Calculated properties

HSE06@PBE predicts that Al3NO3 [R-3m, No. 166] has a calculated minimum direct band gap of 5.777 eV.

HSE06@PBE gives FeSi-type RuSi (uniaxial [111] strain of -1.5%) (remark: doubtful: the step to a band edge, which was taken from another method's bands, may not hold here) a calculated minimum direct band gap of 0.407 eV. Experiment gives unstrained RuSi (P213) a band gap of 0.31 eV (activated resistivity).

HSE06@PBE gives In2GaAl3N6 [Cm, No. 8] a calculated minimum direct band gap of 2.709 eV.

PBE+D3(BJ) gives ScAl2P2As [P-6m2, No. 187] a calculated minimum direct band gap of 0.622 eV.

MS2 predicts that Al4PAs3 [Amm2, No. 38] (constrained to the Ga4PAs3 lattice) has a calculated minimum direct band gap of 1.814 eV.

HSEsol gives TiO2 [P3_121, No. 152] a calculated minimum direct band gap of 5.218 eV. Measurements on TiO2 (anatase, I41/amd) find a smallest direct gap of 3.5 eV.

GFN1-xTB (tight binding) gives B6N5As [Cm] a calculated minimum direct band gap of 2.145 eV.

DFT (PBE) predicts that WO3 [P-42_1m, No. 113] has a calculated minimum direct band gap of 1.277 eV. Measurements on WO3 (P21/c) find a smallest direct gap of 3.5 eV (direct optical gap, photoelectrochemical).

GW (G0W0 from LDA) gives InAl2AsP2 [Cm, No. 8] a calculated minimum direct band gap of 2.301 eV.

rev-vdW-DF2 predicts that PbZnO2 [P4mm] has a calculated minimum direct band gap of 1.743 eV.

HSE06 hybrid DFT predicts that HfTi3O8 [P2/m, No. 10] has a calculated minimum direct band gap of 3.668 eV.

HSE06@PBE predicts that spinel CdGa2O4 [Fd-3m] (+0.5% biaxial strain in the (001) plane) has a calculated minimum direct band gap of 3.290 eV. In the lab, unstrained CdGa2O4 (Fd-3m) shows a band gap of 3.5 eV (powder, diffuse reflectance).

optB88-vdW gives GaScBN3 [P3m1] (on the lattice of GaAlBN3) a calculated minimum direct band gap of 2.549 eV.

HSE06@PBE predicts that Zr2GeSiO8 [I-4, No. 82] (uniaxial [110] strain of -1.2%) has a calculated minimum direct band gap of 6.244 eV.

r2SCAN meta-GGA gives ZrS2 [P4_2/nmc, No. 137] a calculated minimum direct band gap of 1.225 eV.

PBE0@PBE gives Zn4HfSnO8 [P2/m, No. 10] (constrained to the Cd4HfSnO8 lattice) a calculated minimum direct band gap of 3.594 eV.